Q: What does r2SCAN+rVV10 give for MnSbS2Cl (space group #62)?
A: The formation energy per atom is -0.91 eV per atom.

Task: estimate the DFT (r2SCAN) result for double perovskite Sr2CaTeO6.
Answer: cell volume per atom 13.9 Å3/atom
As measured, it has a volume of 13.91 Å³/atom (diffraction).

Q: What does r2SCAN+rVV10 give for Cu2ZrTeI4 (space group #87)?
A: The cell volume per atom is 30.8 Å3/atom.

Q: What does rev-vdW-DF2 give for Na3PbF6 (space group #146)?
A: The calculated electronic band gap is 0.00 eV.

Task: estimate the r2SCAN with spin-orbit coupling result for TlYSe2 (space group #166).
Answer: r2SCAN spin splitting at the valence band maximum 0.000 meV, Rashba spin-orbit coupling strength at the top of the valence band in r2SCAN 0.00 eV Å, r2SCAN spin splitting at the conduction band minimum 0.000 meV, Rashba parameter at the conduction band minimum (r2SCAN) 0.00 eV Å and valley splitting at the valence band maximum (r2SCAN) 0.000 meV

Q: What does DFT (r2SCAN) give for CaTh(AsO4)2 (space group #119)?
A: The cell volume per atom is 14.0 Å3/atom.

Task: estimate the hybrid DFT (HSE06) result for CaLaO2I (space group #63).
Answer: cell volume per atom 23.4 Å3/atom

Task: estimate the DFT (r2SCAN) result for LiAc3AlS7 (space group #173).
Answer: formation energy per atom -2.03 eV per atom

Q: What does DFT (r2SCAN) give for Ca2Al3Si (space group R-3m)?
A: The width of the energy window where the principal components of Re ε differ in sign is 0.00 eV, the C*_ab is 2, the CIE L* is 81, the color coordinate a* is 1, the b* is 1 and the minimum ħω_p over polarizations is 4.70 eV.

Q: What does DFT (r2SCAN) give for YSn2 (space group #63)?
A: The formation energy per atom is -0.64 eV per atom.
As measured, YSn2 (Cmcm) has a formation enthalpy of -195 kJ/mol, or -0.672 eV per atom (give or take 0.043, at room temperature, by calorimetry).

Q: What does r2SCAN+rVV10 give for SiOSe (space group #36)?
A: The theoretical density is 3.38 g cm⁻³, the formation energy with respect to competing phases is 70 meV atom⁻¹ and the cohesion energy is 5.17 eV per atom.

Q: What does r2SCAN with independent particles and r2SCAN's gap give for Mg2CoH5 (space group #107)?
A: The high-frequency dielectric constant ε_∞ in the independent-particle approximation is 7.13 and the spread in the absorption edge across light polarizations is 0.15 eV.

Q: What does DFT (PBEsol) give for Nb2GaC MAX phase (space group P63/mmc)?
A: The square-wire resistivity ρ (w = 8 nm, T = 300 K) is 27.1 micro-ohm cm.

Q: What does DFT (r2SCAN) give for Ba2Tl3Al (space group #156)?
A: The formation energy per atom is -0.42 eV per atom.

Q: What does linear response in PBEsol give for Ba2AuTl (space group #225)?
A: The λ is 0.61.

Task: estimate the DFT (r2SCAN) result for Ca2ZnP2 (space group #36).
Answer: static dielectric constant ε_0 15.9

Q: What does hybrid DFT (HSE06) give for ordered Mg0.5Cd0.5S (space group #166)?
A: The formation energy per atom is -1.10 eV per atom.

Q: What does HSE06+D3 give for ThMg2C2 (space group P-3m1)?
A: The calculated electronic band gap is 1.55 eV.

Task: estimate the DFT (r2SCAN) result for CaPrCo2O6 (space group #155) (remark: 4f moments left out).
Answer: site magnetic moment (max.) 2.71 μB, J_s 0.54 T and E(lowest non-FM order) − E(FM) 21 meV per magnetic atom

Q: What does r2SCAN+rVV10 give for Na3Cu3As2 (space group #166)?
A: The calculated Kane energy E_P of the lowest direct interband transition is 3.75 eV.

Task: estimate the DFT (r2SCAN) result for LiLaSn2 (space group #63).
Answer: theoretical density 6.27 g cm⁻³ and DOS at the Fermi level 0.25 per eV per atom

Task: estimate the DFT (r2SCAN) result for NaTlO (space group Pnma).
Answer: calculated electronic band gap 1.46 eV

Task: estimate the DFT (r2SCAN) result for MgHgCd (space group Amm2).
Answer: theoretical density 8.86 g cm⁻³, formation energy with respect to competing phases 36 meV atom⁻¹, cohesion energy 1.20 eV per atom and DOS at the Fermi level 0.29 per eV per atom

Task: estimate the phonons alone in r2SCAN, at 300 K result for Ta2MoRe (space group #225).
Answer: r2SCAN electron mean free path at room temperature 20.0 nm